First-principles data

* Au1 Mg2 in No. 62: DFT (r2SCAN) volume 18.9 Å³/atom; vs lab value: volume = 19.01 Å³/atom (diffraction)
* Cu2MgO3 in Pmmn: DFT (r2SCAN) formation energy -1.47 eV/atom
* Mg1 O2 Zn1 in No. 33, (110) face: DFT (r2SCAN) surface energy 1.32 J/m2
* FeB-type ZrSi, (210) face: DFT (r2SCAN) surface energy 1.57 J/m2